First-principles data

Within vdW-DF, the (010) surface of NiWO4 in P2/c (16.9 Å film) (remark: not the ground state) is found to have a largest spin moment on one atom of 1.574 μB.
The (100) surface of PbFCl-type NdSeF (4.0 Å film) was studied in TM, where its largest spin moment on one atom equals 2.848 μB.
MoGaO4 in I41md was studied in HSE, where its largest spin moment on one atom equals 0.900 μB.
Br1 Cl3 Cu1 Fe1 in P1, No. 1 was studied in EV93, where its largest spin moment on one atom equals 3.669 μB.
Ba3 Fe2 O9 Zr1 in P-3m1, No. 164 was studied in WC (remark: doubtful: the moment doesn't fit the electron count, so bands are partly filled on this k-mesh), where its largest spin moment on one atom equals 3.198 μB.
Within GGA-PBEsol, manganese at the titanium position (MnTi) in Ruddlesden-Popper strontium orthotitanate (1 in 5) (remark: doubtful: differences from other cells or methods may come from unequal k-meshes, smearings or other settings) is found to have a largest spin moment on one atom of 2.427 μB.
The (001) surface of potassium tetrachloroferrate(III) (KFeCl4) in P2_1/c, No. 14 (14.6 Å film) was studied in GGA-PBEsol, where its largest spin moment on one atom equals 3.693 μB.
The (10-10) surface of UPtSn in P-62m (12.6 Å film) was studied in GGA-PBEsol (remark: doubtful: the result may have an error that comes from the set-up or the analysis), where its largest spin moment on one atom equals 2.375 μB.
The (100) surface of Er1 F1 S1 in P4/nmm, No. 129 (3.7 Å film) was studied in GGA-PBEsol (remark: not the ground state), where its largest spin moment on one atom equals 2.753 μB.
Within PBE0, Ba1 Cr1 Cu1 S2 Te1 in P2_1/m, No. 11 is found to have a largest spin moment on one atom of 3.195 μB.
O3 Sm1 V1 in Pnma, No. 62 was studied in HSE, where its largest spin moment on one atom equals 5.037 μB.
Cl2 Ni3 O10 Se4 in C2/m, No. 12 was studied in r2SCAN+rVV10 (remark: not the ground state), where its largest spin moment on one atom equals 1.672 μB.
Within HSE, F12 Ni1 V2 in P-1, No. 2 is found to have a largest spin moment on one atom of 1.794 μB.
Ga1 Mo1 O3 in C2/c, No. 15 was studied in HISS (remark: not the ground state), where its largest spin moment on one atom equals 2.046 μB.
The (001) surface of Ca1 Fe1 Ge2 O6 in C2/c, No. 15 (7.8 Å film) was studied in HSE, where its largest spin moment on one atom equals 3.558 μB.
Ba1 Cl4 Eu3 H4 in I4mm, No. 107 was studied in PBEsol+SOC, where its largest spin moment on one atom equals 6.609 μB, its largest orbital moment on one atom, in size equals 0.110 μB and its energy of mixing from EuHCl and BaHCl in the P4/nmm structure equals 23.83 meV/atom.
The (11-20) surface of TaCrGaC in P-3m1 (4.5 Å film) was studied in r2SCAN+rVV10 (remark: doubtful: the cell's symmetry or starting geometry may have kept it from a lower structure), where its largest spin moment on one atom equals 1.788 μB.
A sheet of Mn2 S6 Sn1 in C2/m, No. 12 (2 layers) was studied in rVV10, where its largest spin moment on one atom equals 2.883 μB.
La1 O6 Os1 Ra2 in Fm-3m, No. 225 was studied in HSE (remark: not the ground state), where its largest spin moment on one atom equals 1.703 μB.
A neutral Bi-on-Cd antisite (next to 6 S) in CdBiS2Cl in C2/m (30-atom cell) was studied in r2SCAN+D3(BJ), where its largest spin moment on one atom equals 0.198 μB.
Fe1 O6 Pd2 in P-31m, No. 162 was studied in v2-sregTM, where its largest spin moment on one atom equals 1.753 μB.
The (11-20) surface of Ba1 Ir1 O6 Sc1 in P312, No. 149 (10.6 Å film) was studied in r2SCAN+rVV10, where its largest spin moment on one atom equals 1.248 μB.
BaMnP2S8 in P-3 was studied in PBEsol+U, where its largest spin moment on one atom equals 3.762 μB.
Within HSE, O3 Si1 V1 in C2/c, No. 15 (remark: not the ground state) is found to have a largest spin moment on one atom of 2.445 μB.
Within GGA-PBEsol, the (100) surface of Be2 Nd2 O7 Si1 in P-42_1m, No. 113 (3.7 Å film) (remark: doubtful: the result may have an error that comes from the set-up or the analysis) is found to have a largest spin moment on one atom of 2.829 μB.
SrMn2Sb2 in P-3m1 was studied in GGA-PBEsol, where its largest spin moment on one atom equals 3.768 μB.
Mg6MnO8 in Fm-3m was studied in r²SCAN, where its largest spin moment on one atom equals 2.676 μB.
Within GGA-PBEsol, lutetium manganite (LuMnO3) in Pnma, No. 62 is found to have a largest spin moment on one atom of 3.375 μB. Measurements on it find an ordered moment of 3.37 μB (for Mn, 8 K, neutron powder diffraction).
Ba1 O6 Ru1 Sb1 in P312, No. 149 was studied in rMS-RPBEl, where its largest spin moment on one atom equals 1.982 μB.
Within HSE03, Cu substituting for Ir in IrO2 in P42/mnm (1 in 16) is found to have a largest spin moment on one atom of 0.786 μB.
Sodium at the zinc position (NaZn) in rock salt zinc oxide (1 in 27) was studied in GGA-PBEsol, where its largest spin moment on one atom equals 0.036 μB.
Within AM05, V4MnIr5 in P4/mmm (remark: doubtful) is found to have a largest spin moment on one atom of 0.984 μB.